{"compound": "orthorhombic Lu2PtCO2", "space_group": "Immm", "method": "r²SCAN+rVV10", "volume [Å³ per atom]": 14.2}
{"compound": "cubic lithium thallium titanium selenide Li3TlTiSe4", "space_group": "P-43m", "method": "r²SCAN+rVV10", "volume [Å³ per atom]": 28.0}
{"compound": "cubic zinc molybdenum oxide ZnMoO4", "space_group": "Fd-3m", "lab value": "ZnMoO4 (P-1): volume = 14.27 Å³/atom (diffraction)", "method": "r²SCAN", "volume [Å³ per atom]": 13.1}
{"compound": "tetragonal scandium nickel phosphide ScNi2P2", "space_group": "I4/mmm", "method": "r²SCAN", "volume [Å³ per atom]": 12.9}
{"compound": "monoclinic sodium niobium nitride NaNbN2", "space_group": "Cm", "method": "r²SCAN+rVV10", "volume [Å³ per atom]": 11.9}
{"compound": "monoclinic RuAsP", "space_group": "P21/c", "method": "r²SCAN+rVV10", "volume [Å³ per atom]": 15.6}
{"compound": "RbAuO2", "space_group": "Cmcm", "lab value": "volume = 20.89 Å³/atom (diffraction)", "method": "r²SCANh", "volume [Å³ per atom]": 21.5}
{"compound": "tetragonal intermetallic Sc2OsIn", "space_group": "P4/mmm", "method": "r²SCAN", "volume [Å³ per atom]": 19.3}
{"compound": "monoclinic Mg2Te3O8", "space_group": "C2/c", "method": "HSE06", "volume [Å³ per atom]": 14.8}
{"compound": "K2NaBi", "space_group": "Fm-3m", "method": "r²SCAN+rVV10", "volume [Å³ per atom]": 37.0}
{"compound": "tetragonal lutetium niobium oxide LuNbO4", "space_group": "I41/amd", "method": "r²SCAN", "volume [Å³ per atom]": 14.0}
{"compound": "trigonal CuZnTeI", "space_group": "P3m1", "method": "HSE06", "volume [Å³ per atom]": 28.9}